Calculated properties

Crystal & Space group & Case & Functional & Remark & Result & measured \\
\hline
Cu$_2$BrI & R3m, no. 160 & - & DFT (PBEsol) & without LO-TO splitting & top optical phonon 170 cm-1 & - \\
CaMnO$_2$ & I4$_1$/amd, no. 141 & - & DFT (PBE) & doubtful & mean electron mass 1.16 m_e & - \\
BaNiS$_2$ & P4/nmm, no. 129 & uniaxial [001] strain of +2% & WC & - & volume 21 Å³/atom & unstrained BaNiS2 (P4/nmm): volume = 21.82 Å³/atom (diffraction) \\
L12 TaRh$_3$ & Pm-3m, no. 221 & - & vdW-DF-cx & - & volume 14 Å³/atom & volume = 14.38 Å³/atom (diffraction) \\